HSE run on CsMgPtF5 (space group Imma, no. 74) finished: theoretical minimum direct band gap = 3.07 eV
HSE run on Sr2AuBi (space group Fm-3m) finished: theoretical minimum direct band gap = 0.67 eV
GGA-PBE run on B1 RbF finished: theoretical minimum direct band gap = 5.55 eV; vs experiment: band gap = 10.3 eV (rock salt, mostly low-temperature values)
r²SCAN run on LiNbO3-type FeTiO3 finished: theoretical minimum direct band gap = 0.67 eV
r2SCANh run on ScBS3 (space group P2_1, no. 4) finished: theoretical minimum direct band gap = 2.70 eV, volumetric mass density = 2.48 g/cm3, decomposition energy ΔE_d (compound minus competing phases) = 118 meV atom⁻¹
HSE run on ordered RbIn0.5Ga0.5F3 (space group Fm-3m, no. 225) finished: theoretical minimum direct band gap = 4.74 eV
HSE run on Li5PS (space group P6_3/mmc, no. 194) finished: theoretical minimum direct band gap = 3.18 eV
r2SCANh run on BiTaO4 (space group I4_1/a, no. 88) finished: theoretical minimum direct band gap = 4.72 eV, volumetric mass density = 9.47 g/cm3, decomposition energy ΔE_d (compound minus competing phases) = 77 meV atom⁻¹; vs experiment: BiTaO4 (P-1): band gap = 2.77 eV (powder, UV-visible diffuse reflectance); BiTaO4 (phase not stated): density = 9.149 g/cm³ (from XRD lattice parameters)
HSE run on Cs3AuSn4 (space group Imm2, no. 44) finished: theoretical minimum direct band gap = 1.22 eV
HSE run on LiBa2ReN4 (space group P2_1/m, no. 11) finished: theoretical minimum direct band gap = 2.83 eV
HSEsol run on MgCuAs (space group Pnma, no. 62) finished: theoretical minimum direct band gap = 0.66 eV, volumetric mass density = 5.64 g/cm3, decomposition energy ΔE_d (compound minus competing phases) = -66 meV atom⁻¹
HSE run on wurtzite-derived Mg2SbN3 (space group Cmc21) finished: theoretical minimum direct band gap = 2.73 eV
r2SCAN+rVV10 run on ordered ThI0.5Cl3.5 (space group C2, no. 5) finished: theoretical minimum direct band gap = 3.00 eV
GGA-PBE run on BeCrBO4 (space group C2/m, no. 12) finished: theoretical minimum direct band gap = 1.51 eV
HSE run on CdInAlTe4 (space group I-4, no. 82) finished: theoretical minimum direct band gap = 2.15 eV
r²SCAN run on CaNb3O6 (space group Immm, no. 71) finished: theoretical minimum direct band gap = 0.21 eV
r2SCAN+U run on ferberite (FeWO4) finished: theoretical minimum direct band gap = 1.85 eV
HSE run on KFe2S2 (space group I4/mmm) finished: theoretical minimum direct band gap = 1.45 eV
HSE run on RbAg2Cl3 (space group Cmc21) finished: theoretical minimum direct band gap = 3.43 eV, volumetric mass density = 3.44 g/cm3, decomposition energy ΔE_d (compound minus competing phases) = 7 meV atom⁻¹
r²SCAN run on β-BeO finished: theoretical minimum direct band gap = 8.12 eV; vs experiment: BeO (wurtzite, P63mc): band gap = 10.6 eV
HSE run on rocksalt EuO finished: theoretical minimum direct band gap = 0.35 eV, volumetric mass density = 8.30 g/cm3; vs experiment: optical gap = 1.1 eV (rocksalt, 4f-5d absorption edge), density = 8.2 g/cm³
HSE run on gamma-Ca2SiO4 finished: theoretical minimum direct band gap = 6.06 eV, volumetric mass density = 2.97 g/cm3, decomposition energy ΔE_d (compound minus competing phases) = -35 meV atom⁻¹; vs experiment: density = 2.97 g/cm³ (γ (shannonite))
HSE run on Cs2ThO3 (space group P6_3/mcm, no. 193) finished: theoretical minimum direct band gap = 4.01 eV
HSE run on Rb2KTlF6 (space group Fm-3m, no. 225) finished: theoretical minimum direct band gap = 6.02 eV